DFT results

According to WC, zinc monoxide (ZnO) (+0.8% (0001) biaxial strain) has a m_e* of 0.15 m_e. Experimentally, unstrained ZnO (P63mc) has an electron mass of 0.3 m_e.